First-principles data

crystal, space group, case, method, result, experimental value
rhombohedral Ga3Zn3Ti, R-3m, -, "r2SCAN, quasi-harmonic to first order", "mean linear thermal expansion coefficient at 300 K from r2SCAN 14.7 10⁻⁶/K; r2SCAN average linear TEC in the range 300–1000 K 15.3 10⁻⁶/K; Grüneisen γ (300 K, r²SCAN) 1.63; isochoric temperature derivative of pressure at 300 K from r2SCAN 3.91 MPa/K", -
tetragonal Bi2La2Ca(201) surface, P4/mbm, -, r2SCAN+rVV10, work function φ 3.22 eV, -
orthorhombic MoTiN2, Pmmn, isolated F solute atom, r2SCAN meta-GGA, heat of solution of fluorine on the nitrogen sublattice -0.45 eV; ΔH_sol(F on N site) at saturation 3.49 eV; misfit volume of substitutional fluorine on the nitrogen sublattice 4.3 Å^3, -
rhombohedral Sc3C, R-3m, -, r2SCAN+rVV10, bulk modulus B_0 74 GPa, -
Sr3Pt2Ga, Pnma, (102) surface, r2SCAN meta-GGA, work function φ 2.64 eV, -
monoclinic RuY2O6, P21/c, -, HSE06 hybrid DFT, theoretical smallest valence-to-conduction band separation at the same k-point 1.31 eV, -
orthorhombic ThSm3N4, Cmmm, -, r2SCAN meta-GGA, crystallographic density D_x 9.34 g/cm3; decomposition energy ΔE_d (compound minus competing phases) 5 meV atom⁻¹; density of states at the Fermi level 0.17 per eV per atom, -
monoclinic Re6CsSe8I3, P21/c, -, r2SCAN+rVV10, volume per atom 28.3 Å3/atom, volume = 28.14 Å³/atom (diffraction)
monoclinic RuInO4, P2/c, temperature: 1600, "PET-OMat, by classical dynamics", "mean CLTE, 300 K to 1600 K (MD, universal potential) 11.6 10⁻⁶/K", -
orthorhombic Ni3Dy2Si5, Ibam, -, r2SCAN meta-GGA, bulk modulus B_0 146 GPa, -
orthorhombic RuTh3Te2, Cmcm, -, r2SCAN+rVV10, magnetization M 0.04 μB/atom, -
rhombohedral WTi15S32, R-3m, without spin polarization, r2SCANh, crystallographic density D_x 3.41 g/cm3, -
CuGaSnSe4, I-4, -, HSE06 hybrid DFT, magnetization M 0.00 μB/atom, -
cubic ordered Cs1.875K0.125TaI6, F-43m, -, r2SCAN+rVV10, magnetization M 0.11 μB/atom, -
Pd3Bi2As, Cmc21, "neutral Bi vacancy, Bi-rich", r2SCAN meta-GGA, formation enthalpy 1.22 eV, -
cubic Ba27O26Se, Fm-3m, without spin polarization, r2SCAN0, volume per atom 21.6 Å3/atom, -